Computed values

r²SCAN gives intermetallic Ca<sub>3</sub>Pd<sub>6</sub>Al<sub>2</sub> in Im-3m a bulk elastic modulus of 87 GPa.
r²SCAN predicts that V4ZnGeC2 in P-6m2 has a bulk elastic modulus of 181 GPa.
r²SCAN gives CaIrPtGe<sub>2</sub> (calcium iridium platinum germanide) in P4/nmm a bulk elastic modulus of 135 GPa.
r2SCAN+rVV10 predicts that In<sub>2</sub>GeS in I-42d has a bulk elastic modulus of 54 GPa.
r²SCAN predicts that bazirite (barium zirconium silicate) has a bulk elastic modulus of 109 GPa.
r²SCAN predicts that intermetallic Ba<sub>2</sub>PdCuSn<sub>4</sub> in Amm2 has a bulk elastic modulus of 54 GPa.
r²SCAN gives niobium arsenide in Cmcm a bulk elastic modulus of 167 GPa. Experiment gives NbAs (tetragonal, I41md) a bulk modulus of 179.6 GPa (powder, 300 K, high-pressure XRD).
r²SCAN gives La3Rh2Ge4 in C2/m a bulk elastic modulus of 87 GPa.
r²SCAN gives YNi<sub>2</sub>GeP in I4mm a bulk elastic modulus of 142 GPa.
r²SCAN gives Zr<sub>3</sub>VSe<sub>6</sub> (zirconium vanadium selenide) in R-3 a bulk elastic modulus of 59 GPa.
r2SCAN+rVV10 gives La<sub>5</sub>As<sub>4</sub>Se in I4/mmm a bulk elastic modulus of 73 GPa.
r²SCAN predicts that intermetallic Sr<sub>6</sub>IrAg in P-31c has a bulk elastic modulus of 17 GPa.
r²SCAN predicts that intermetallic La<sub>2</sub>Mg<sub>6</sub>Sn<sub>3</sub> in P-62m has a bulk elastic modulus of 49 GPa.
r²SCAN predicts that intermetallic Mg<sub>2</sub>MoPt<sub>9</sub> in P4/mmm has a bulk elastic modulus of 228 GPa.
r²SCAN predicts that intermetallic Ti<sub>4</sub>V<sub>2</sub>Mo in R-3m has a bulk elastic modulus of 130 GPa.
r²SCAN gives intermetallic Cu<sub>7</sub>Ag in Pmmm a bulk elastic modulus of 151 GPa.